Calculated properties

Compound & Symmetry & System & Functional & Remark & Result & experimental value \\
\hline
BiP$_3$Se$_2$Te$_4$ & Imm2 & at 4 gigapascals & DFT (PBEsol) & - & density of states within about 0.2 eV of the Fermi level 0.501 states/eV per atom & - \\
LuOI & P4/nmm & - & PBE+D3(BJ) & - & lowest optical phonon at the zone centre (negative if imaginary) 52.80 cm⁻¹; mean electronic relative permittivity 4.995; long-wavelength refractive index (mean over directions) 2.235; birefringence (extraordinary less ordinary index) -0.214 & - \\
Zr$_2$NiZnAl$_2$ & C2/m & - & DFT (PBEsol) & - & shortest distance from Zr to its first shell of neighbours 2.818 Å; longest distance from Zr to its first shell of neighbours 3.381 Å & - \\
Ta2O5 & Pbam & +3.6% shear strain between [100] and [010] & DFT (PBE) & - & theoretical band gap 3.03 eV & unstrained Ta2O5 (phase not stated): band gap = 3.9 eV \\
ordered PbS$_{0.5}$Se$_{0.5}$ & Pmm2 & at 1.5 gigapascals & DFT-LDA & doubtful: it includes the strain energy of another functional's geometry & enthalpy relative to the P4/nmm structure 3.19 meV/atom & - \\
VTa$_2$NbC$_4$ & Pmm2 & [100] axis strained uniaxially by -0.75% & DFT-LDA & - & volume 10.2 Å³ per atom & - \\
Ga$_2$AlPAs$_2$ & P3m1 & -0.75% biaxial strain parallel to (11$\bar{2}$0) & DFT-LDA & - & volume 21.2 Å³ per atom & - \\
MgCuZn & Imma & +1.6% biaxial strain in the (001) plane & DFT (PBEsol) & - & theoretical band gap 0.00 eV & - \\
ZrMoS$_4$ & P3m1 & - & rev-vdW-DF2 & - & formation energy -1.14 eV per atom & - \\
Li$_2$NbBiO$_6$ & R3 & R3 ordering, 23% unlike pairs & DFT (PBEsol) & - & density 5.784 g/cm³; mean distance to the nearest neighbour 1.929 Å; lattice constant a 5.278 Å; lattice constant c 29.40 Å & - \\
monoclinic GaAlO3 & C2/m & +3.6% shear strain between [010] and [001] & HSE06@PBE & - & theoretical smallest direct gap 5.372 eV & GaAlO3 (alloy, R-3c): band gap = 6.45 eV (film, XPS energy-loss onset) \\
LiAlIr$_4$O$_8$ & F$\bar{4}$3m & - & DFT-LDA & - & electron effective mass 0.53 electron masses & - \\
Co6PdNi & Pm & - & LAK & doubtful: it includes the strain energy of another functional's geometry & formation energy 0.09 eV per atom & - \\
Al2O3 & Pna21 & +2.4% biaxial strain in the (010) plane, other dimensions held & DFT (r2SCAN) & - & mean distance to the nearest neighbour 1.818 Å; shortest distance from Al to its first shell of neighbours 1.764 Å; longest distance from Al to its first shell of neighbours 2.304 Å & - \\
Li$_2$PtGa & F$\bar{4}$3m & - & DFT (r2SCAN) & - & density of states within about 0.2 eV of the Fermi level 0.322 states/eV per atom; mean Fermi velocity 9.107 10⁵ m/s & - \\
Gd$_2$FeNi$_3$ & P6$_3$/mmc & - & PBE+U & - & formation energy -0.25 eV per atom & - \\